crystal, space group, system, method, remark, result, expt.
Co4 Mn1, I4/m, -, PBEsol+DMFT, -, largest lasting moment of a d shell in the paramagnet 1.514 μB; largest instantaneous moment of a d shell 2.517 μB; mass enhancement of the quasiparticles 2.094, -
Cu2 Mo1, P6/mmm, -, PBEsol, -, "resistivity times mean free path, ρλ (in the basal plane) 9.284 10⁻¹⁶ Ω m²; resistivity times mean free path, ρλ (along c) 6.098 10⁻¹⁶ Ω m²; Poisson's ratio (Hill average) 0.312; longitudinal speed of sound in a polycrystal 5.839 km/s; transverse speed of sound in a polycrystal 3.053 km/s; elastic Debye temperature 437.0 K", -
WZ indium monophosphide, -, -0.8% equibiaxial strain in (11-20), PBEsol, doubtful, static dielectric constant 13.9, "unstrained InP (zincblende, F-43m): static permittivity = 12.1"
N2 Sc1 Y1, P-3m1, -, PET-OMAD-S (machine-learned potential), -, formation energy -1.94 eV/atom, -
Mg2GeO4, Imma, -, rigid-ion Morse (force field), without LO-TO splitting, highest zone-center phonon frequency 842 cm-1, "Mg2GeO4 (Fd-3m): highest zone-centre phonon = 777 cm⁻¹ (powder, Raman)"
Cd1 S2 Zn1, P3m1, +1% equibiaxial strain in (0001), PBEsol, -, lowest optical phonon at the zone centre (negative if imaginary) 52.77 cm⁻¹; mean electronic relative permittivity 6.215; long-wavelength refractive index (mean over directions) 2.493, -
Ga4 Hg1 P4 Se1, R3m, -, HSE06, without LO-TO splitting, highest zone-center phonon frequency 382 cm-1, -
Ba1 Ca1 Si4, P-3m1, -, r2SCAN, -, "resistivity times mean free path, ρλ (along c) 47.18 10⁻¹⁶ Ω m²", -
As2 S1 Sc3, P-3m1, +1.2% equibiaxial strain in (0001), LDA, -, calculated band gap 0.00 eV, -
Al1 Mo1, Cmcm, -, HSE12, -, calculated band gap 0.00 eV, -
Al1 Si1 Y1, P4/nmm, -, PET-OMat-S (machine-learned potential), -, volume 19.6 Å³/atom, Al1 Si1 Y1 (Cmcm): volume = 19.57 Å³/atom (diffraction)
magnesium dioxide, Pa-3, -3% equibiaxial strain in (001), r2SCAN, -, volume 9.0 Å³/atom, -